Computed values

DFT (PBEsol) gives β-strontium carbodiimide a me* of 0.58 m_e.
DFT (PBEsol) gives hexagonal molybdenum monophosphide (space group P-6m2) (uniaxial strain ε = +0.8% along [0001]) a volume per atom of 14.2 A^3/atom. When unstrained MoP (P-6m2) is measured, the volume is 14.35 Å³/atom (diffraction).
PET-OMAD-S (machine-learned potential) gives tetragonal TiAgIr2 (space group P4/mmm) a compression modulus of 242 GPa.
PET-OMat-S+D3(BJ) (machine-learned potential) predicts that zinc-blende aluminum monophosphide (space group F-43m) has a direction-averaged lattice contribution to the thermal conductivity at 300 K of 95.29 W m-1 K-1 and an orientation-averaged phonon thermal conductivity at 300 K for isotopically pure material of 95.29 W m-1 K-1. Experiment gives it a thermal conductivity of 0.9 W/(cm K) (300 K).
PET-OMAD-S (machine-learned potential) gives tetragonal GaAl2NAs2 (space group I-4m2) an enthalpy of formation of -0.46 eV per atom.
DFT (PBEsol) gives NbMo (space group Cmme) an a-axis length of 3.190 angstrom, a cell parameter along the b axis of 4.543 angstrom, a lattice parameter c of 9.017 angstrom, a density of 9.601 g/cm^3 and an average nearest-neighbor distance of 2.709 angstrom.
DFT (PBEsol) predicts that CdZn3O4 (space group Cm) (remark: doubtful: the gap is so narrow that the bands may be inverted) has a hole effective mass (harmonic mean over directions) of 0.193 m_e.
DFT (PBEsol) predicts that perovskite potassium magnesium hydride has a volume per atom of 12.6 A^3/atom. In experiments on it, the volume is 13.04 Å³/atom (diffraction).
DFT (PBEsol) gives tetragonal rutile tin(IV) oxide (+0.75% (001) biaxial strain) (remark: without LO-TO splitting) a highest phonon wavenumber at q = 0 (without LO–TO splitting) of 721 1/cm. Experiment gives unstrained SnO2 (rutile, P42/mnm) a highest zone-centre phonon of 777 cm⁻¹ (single crystal, B2g mode).
DFT (PBE) predicts that hexagonal TiTaN2 (space group P-6m2) has an electronic DOS in a window of about ±0.2 eV centered on the Fermi energy of 0.460 states/eV per atom and an average vF of 3.737 10⁵ m/s.
DFT-LDA gives cubic Zr3NbN4 (space group Pm-3m) (remark: doubtful: it includes the strain energy of another functional's geometry) an enthalpy of formation of -1.98 eV per atom.
mBJ predicts that trigonal CaMg2Sb2 (space group P-3m1) (-1% (0001) biaxial strain) has a me* of 0.35 m_e.
DFT (r2SCAN) gives W2CSi (space group P-6m2) an electronic DOS in a window of about ±0.2 eV centered on the Fermi energy of 0.290 states/eV per atom, an average vF of 5.105 10⁵ m/s, an isotropic shear modulus μ (Hill approximation) of 174.6 GPa, a Hill-averaged Young's modulus of 438.4 GPa, an elastic stiffness constant C11 of 451.4 GPa and an elastic stiffness constant C12 of 191.1 GPa.
PET-OMAD-S (machine-learned potential) predicts that rhombohedral ZnCdC2O6 (space group R-3) has a S-wave velocity of the polycrystalline material of 3.001 km/s and a Debye temperature derived from elastic moduli of 460.2 K.
DFT (r2SCAN) predicts that rhombohedral HfTiC (space group R3m) has an electronic DOS in a window of about ±0.2 eV centered on the Fermi energy of 0.610 states/eV per atom and an average vF of 3.251 10⁵ m/s.
DFT (PBEsol) predicts that trigonal TiVCN (space group P3m1) has a compression modulus of 284 GPa.